According to evGW@r²SCAN, ZnAl2Se4 (zinc aluminum selenide) in R-3m, no. 166 has a theoretical E_g (direct) of 2.641 eV. Measurements on ZnAl2Se4 (I-4) find a band gap of 3.52 eV (at 13 K, by optical spectroscopy, on a single crystal).
According to PET-MAD-S 1.6 (machine-learned potential), HfPbRb2Se4 in P-1, no. 2 (P-1 order) has an E_f of -1.36 eV/atom.
According to GGA-PBEsol, Ru4Co5Ni in P-6m2 has an E_f of 0.12 eV/atom.
At the r²SCAN+rVV10 level, orthorhombic cesium lead bromide shows a conduction-band effective mass of 0.70 m₀.